Q: What does DFT-HSE06 give for rhombohedral Sc$_8$AlInN$_{10}$ (No. 166)?
A: The calculated lowest direct band-gap energy E$_{dir}$ is 2.365 eV.

Task: estimate the HSE06@PBE result for tetragonal PbZnO$_2$ (No. 99) (at 6 GPa).
Answer: calculated lowest direct band-gap energy E$_{dir}$ 2.896 eV

Task: estimate the DFT-PBEsol result for a free-standing 2D crystal of ordered Hf$_{0.5}$Zr$_{0.5}$Se$_2$ (+2.4% uniaxial strain in its plane, at right angles to a shortest lattice vector, other dimensions held).
Answer: calculated lowest direct band-gap energy E$_{dir}$ 0.417 eV

Task: estimate the PBE0@PBE result for BaLiTeF (P4/nmm).
Answer: calculated lowest direct band-gap energy E$_{dir}$ 4.057 eV

Q: What does DFT-PBE give for trigonal Mg$_3$Zn$_2$CdS$_3$Se$_3$ (No. 157) (-2.4% uniaxial strain along [0001])?
A: The calculated lowest direct band-gap energy E$_{dir}$ is 1.871 eV.

Task: estimate the HSEsol result for rhombohedral ordered Cd$_{0.5}$Hg$_{0.5}$Se (No. 160) (-2% biaxial strain in the (0001) plane).
Answer: calculated lowest direct band-gap energy E$_{dir}$ 0.413 eV

Task: estimate the B3LYP result for orthorhombic Na$_2$MoO$_4$ (No. 63) (on the lattice of Na2CrO4).
Answer: calculated lowest direct band-gap energy E$_{dir}$ 6.143 eV
Experiment gives unstrained Na2MoO4 (Fd-3m) an optical gap of 4.57 eV (absorption edge from [F(R)hv]^2 plot, UV-Vis diffuse reflectance).

Task: estimate the SCAN result for monoclinic ordered Hf$_{0.75}$Ti$_{0.25}$O$_2$ (No. 10) (+1% biaxial strain in the (100) plane, other dimensions held).
Answer: calculated lowest direct band-gap energy E$_{dir}$ 2.728 eV

Q: What does DFT-PBE give for MnGeO$_3$ ilmenite (-1% uniaxial strain along [0001])?
A: The calculated lowest direct band-gap energy E$_{dir}$ is 1.181 eV.

Q: What does DFT-PBE give for tetragonal BaO$_2$?
A: The calculated lowest direct band-gap energy E$_{dir}$ is 2.337 eV.

Q: What does RPBE give for ZnSnO3 (R32) (+2.4% biaxial strain in the (0001) plane)?
A: The calculated lowest direct band-gap energy E$_{dir}$ is 1.095 eV.
In the lab, unstrained ZnSnO3 (R-3) shows a band gap of 3.7 eV (powder, optical absorption).

Q: What does DFT-PBE give for monoclinic YSc$_2$In$_3$N$_6$ (No. 12) (+1.5% biaxial strain in the (010) plane, other dimensions held)?
A: The calculated lowest direct band-gap energy E$_{dir}$ is 1.925 eV.

Task: estimate the DFT-HSE06 result for trigonal LiAlS$_2$ (No. 156).
Answer: calculated lowest direct band-gap energy E$_{dir}$ 2.661 eV

Task: estimate the HSE06@PBE result for trigonal Mg$_2$ZnO$_3$ (No. 164).
Answer: calculated lowest direct band-gap energy E$_{dir}$ 5.083 eV

Q: What does PBE0 give for wurtzite AlAs (P63mc) (+3% biaxial strain in the (0001) plane)?
A: The calculated lowest direct band-gap energy E$_{dir}$ is 2.544 eV.
In the lab, unstrained AlAs (zinc blende, F-43m) shows a smallest direct gap of 2.9 eV (photoresponse of surface barrier contact).

Q: What does PBEsol0 give for cubic Li$_2$AgSb (No. 216)?
A: The calculated lowest direct band-gap energy E$_{dir}$ is 1.203 eV.